Crystal, Symmetry, System, experiment, Functional, Remark, Average volume per atom [Å3/atom]
Mg2WCu3, P4/mmm, -, -, MACE-MPA-0 (machine-learned potential), -, 14.6
ZrPtGa, P63/mmc, -0.75% uniaxial strain along [11-20], -, HSE06, -, 17.1
HfS2, "Pbca, No. 61", -, -, PBEsol, -, 19.0
AlTaO4, "P2/c, No. 13", -, AlTaO4 (C2/m): volume = 11.73 Å³/atom (diffraction), PBEsol, -, 10.0
gamma-WO3, -, under 5 GPa, WO3 (P21/c) at ambient pressure: volume = 13.24 Å³/atom (diffraction), PBEsol, -, 12.1
Lu2BiPO8, "C2, No. 5", -, -, SevenNet-0 (machine-learned potential), -, 12.1
Zn2SO, "P-4m2, No. 115", -, -, WC, -, 15.1
Cu5Ge, "R32, No. 155", under biaxial strain of +0.8% in the (0001) plane, -, SevenNet-0 (machine-learned potential), -, 12.5
SiSTe, R-3m, +0.75% biaxial strain in the (0001) plane, -, rVV10, -, 23.5
AlS, "R-3m, No. 166", -, -, LDA, -, 20.9
V2Pt3Zn, P4/mmm, -0.75% uniaxial strain along [001], -, HSE06, -, 13.9
In3BAs3Sb, "Pm, No. 6", -, -, PBEsol, -, 25.5
InSe, C2/m, -1.5% biaxial strain in the (100) plane, -, optB88-vdW, doubtful: it relaxed to a cell whose proportions differ from the given one's by over 8%, 26.8
PtS6F2, "C2/m, No. 12", -, -, rVV10, -, 20.3
ZnIn2Se4, "Fd-3m, No. 227", -, ZnIn2Se4 (I-4): volume = 26.60 Å³/atom (diffraction), PET-OMat-S (machine-learned potential), -, 25.8
ordered Ge0.25Si0.75, "R3m, No. 160", -, -, vdW-DF3-opt1, -, 20.8
Cu2ZrTe3, "C2/m, No. 12", -, -, MACE-MPA-0 (machine-learned potential), -, 25.8
CdS, "R3m, No. 160", under biaxial strain of +1.5% in the (0001) plane, unstrained CdS (F-43m): volume = 24.81 Å³/atom (diffraction), MACE-MPA-0 (machine-learned potential), -, 26.8
Ge2As2Te5, P-3m1, -0.8% biaxial strain in the (10-10) plane, -, rVV10, -, 28.7
EuAg2Si2, "I4/mmm, No. 139", -, volume = 19.48 Å³/atom (diffraction), PBEsol+U, -, 19.1
Sn2Ge5Pb, "R3m, No. 160", -, -, HSE03, -, 28.3
Pb4SnTe5, R-3m, -, -, r2SCAN, -, 34.4
ZrAs2O6F2, "P-3m1, No. 164", under 2 GPa, -, HSE06+D3, -, 13.8
tetragonal zircon BiVO4, "I41/amd, No. 141", under biaxial strain of +0.75% in the (001) plane, unstrained BiVO4 (I41/amd): volume = 14.63 Å³/atom (diffraction), PET-OMAD-S (machine-learned potential), -, 14.4
Hf2Si, I4/mcm, -, -, AM05, -, 18.1
KHSe, "Ama2, No. 40", -, -, PET-MAD-S 1.6 (machine-learned potential), doubtful: it relaxed to a cell whose proportions differ from the given one's by over 8%, 34.7
spinel GeSi2N4, -, -, -, GFN1-xTB (tight binding), -, 9.5
HfTiV2Ge2, I4mm, -, -, r2SCAN+rVV10, -, 15.6
PtPdCo3Ni, "R3m, No. 160", -, -, EAM (force field), -, 12.3
Li2TlSbO4, "I-42m, No. 121", -, -, GAM, -, 15.4
CBrN, "Pmmn, No. 59", under 2 GPa, -, PET-OMat-S+D3(BJ) (machine-learned potential), -, 18.9
Ag8Al, "I4/mmm, No. 139", under biaxial strain of +1.5% in the (110) plane, -, PBEsol, -, 16.6